Simulation summary

DD-r2SCANH gives cinnabar (mercury(II) sulfide) (+1.5% axial strain along [0001] at fixed cross-section) a theoretical band gap of 2.42 eV. In experiments on unstrained HgS (P3221), the band gap is 2.0 eV.

r2SCAN0 gives magnesium boronitride (#123) (under biaxial strain of +3% in the (001) plane) a theoretical band gap of 1.97 eV.